Calculated properties

| crystal | space group | case | observed | functional | remark | result |
|---|---|---|---|---|---|---|
| Cs2MnSe2 | Ibam | - | - | WC | - | magnetic moment per atom 1.00 μ_B/atom |
| Hf₂P | P-62m | +3% (0001) biaxial strain | - | DFT-PBEsol | - | mean density of states in a window of roughly ±0.2 eV centred on EF 0.892 states/eV per atom; energy difference ΔE with respect to the unstrained lattice 20.44 meV/atom; mean biaxial stress (tension positive) 4.691 GPa |
| NiRhAl₂ | P4/mmm | - | - | SevenNet-0 (machine-learned potential) | - | volume per atom 13.0 Å³/atom |
| YNbO₄ | Pmn2₁ | - | - | LAK | doubtful: it includes the strain energy of another functional's geometry | formation energy per atom -3.21 eV atom⁻¹ |
| CdHgBe₃Se₅ | Imm2 | +1.2% [100] uniaxial strain | - | vdW-DF2 | doubtful: it includes the strain energy of another functional's geometry | energy difference ΔE with respect to the unstrained lattice 12.11 meV/atom |
| L12 TaRh₃ | - | - | a = 3.86 Å (L1_2) | DFT-PBE | - | D_calc 13.79 g/cc; mean NN distance 2.752 angstrom; lattice constant a 3.892 angstrom; mean Rh-site bond distance (CN = 12) 2.752 angstrom |
| AgIn | P3m1 | +0.8% [0001] uniaxial strain | - | SCAN | - | average electron speed at the Fermi level 9.804 10⁵ m/s; energy difference ΔE with respect to the unstrained lattice 0.325 meV/atom; uniaxial stress (+ tensile, − compressive) 0.461 GPa |
| PtPdNi₂Ge₄ | Pm | under uniaxial strain of -3% in the [001] direction, other dimensions fixed | - | DFT-PBE | - | calculated band gap 0.00 eV |
| ordered In₀.₇₅Al₀.₂₅P₀.₅As₀.₅ | Amm2 | Amm2 atomic arrangement with 42% mixed pairs | - | PET-OMat-S (machine-learned potential) | - | volume per atom 26.4 Å³/atom |
| PbSi3CGe3 | R3m | at 3 GPa | - | DFT (r2SCAN) | - | volume change -3.252 % |
| FePb2TaO6 | C2/m | - | - | DFT (r2SCAN) | - | formation energy per atom -2.04 eV atom⁻¹ |
| Li₂BiAsO₆ | R3 | - | - | DFT-PBE | doubtful | hole conductivity effective mass (directional harmonic mean) 3.259 m_0 |
| Mg3Zn2O5 | R-3m | +3% uniaxial strain along [0001] | - | r2SCAN+D3(BJ) | - | volume per atom 9.5 Å³/atom |
| GaSe | - | two-dimensional crystal, uniaxial strain εyy = +1.5%, y in-plane and ⊥ shortest lattice vector | - | HSE06@PBE | - | ionization potential 6.26 eV |
| β-K₂Hg₃Ge₂S₈ | - | +3.38% [001]/[010] shear strain | unstrained K2Hg3Ge2S8 (C2): band gap = 2.7 eV | DFT-PBE | - | calculated band gap 1.55 eV |
| InGa₂N₂Sb | Imm2 | - | - | PET-OMat-S (machine-learned potential) | - | B0 77 GPa |
| fluorite HfO₂ | - | - | HfO2 (phase not stated): smallest direct gap = 5.9 eV | HSE06@PBE | - | calculated minimum direct band gap 5.499 eV |
| ordered Hf₀.₅Zr₀.₅Mo₂N₃ | C2/m | - | - | DFT (LDA) | - | mean density of states in a window of roughly ±0.4 eV centred on EF 0.498 states/eV per atom |
| Co₃NiCu | R3m | -0.8% [0001] uniaxial strain | - | DFT-PBE | - | calculated band gap 0.00 eV |
| Al2AsSb | P-4m2 | +2% biaxial strain in the (001) plane, other dimensions held | - | DFT (r2SCAN) | - | calculated minimum direct band gap 1.029 eV |
| RuRh | Pm-3m | - | - | DFT (LDA) | - | total DOS at the Fermi energy 2.500 states/eV per atom; average electron speed at the Fermi level 2.529 10⁵ m/s; maximum local spin moment 0.000 Bohr magnetons |
| KCo2In9 | P6/mmm | +1.5% biaxial strain in the (10-10) plane | unstrained KCo2In9 (P6/mmm): volume = 23.63 Å³/atom (293 K, diffraction) | DFT (r2SCAN) | - | volume per atom 23.9 Å³/atom |
| LaLuO₃ | P6₃/mmc | - | LaLuO3 (perovskite, Pnma): static permittivity = 22 (single crystal) | DFT-PBEsol | - | static dielectric constant 18.6 |
| TiSeTe | - | two-dimensional crystal, lattice fixed to that of HfSeTe | - | PW91 | doubtful | electron work function 4.91 eV |
| Zn₆MnO₈ | Fm-3m | - | - | DFT (LDA) | - | lattice constant a 8.369 angstrom; D_calc 6.517 g/cc; mean NN distance 1.996 angstrom |
| InSb-IV | Cmcm | - | - | DFT-PBEsol | - | maximum first-shell Sb–neighbour separation r_max 3.641 angstrom |
| ordered Ba₀.₅Sr₀.₅HfO₃ | Pmm2 | - | - | RPBE | - | formation energy per atom -3.19 eV atom⁻¹ |
| Ni₂Cu₃ | I4/mmm | +1% [110] uniaxial strain | - | DFT (r2SCAN) | doubtful | mean density of states in a window of roughly ±0.2 eV centred on EF 0.715 states/eV per atom |
| ordered InTe₀.₂₅Se₀.₂₅S₀.₅ | Pm | - | - | DFT-PBEsol | - | calculated minimum direct band gap 1.100 eV |
| rutile VO₂ | - | - | - | AM05 | - | magnetic moment per atom 0.32 μ_B/atom |
| Al₃P₂As | P3m1 | - | - | DFT (LDA) | - | B0 85 GPa |
| B2 NiAl | - | +1.5% [110]/[001] shear strain | - | PET-OMAD-S (machine-learned potential) | - | energy difference ΔE with respect to the unstrained lattice 0.944 meV/atom; shear component of the stress tensor 1.709 GPa |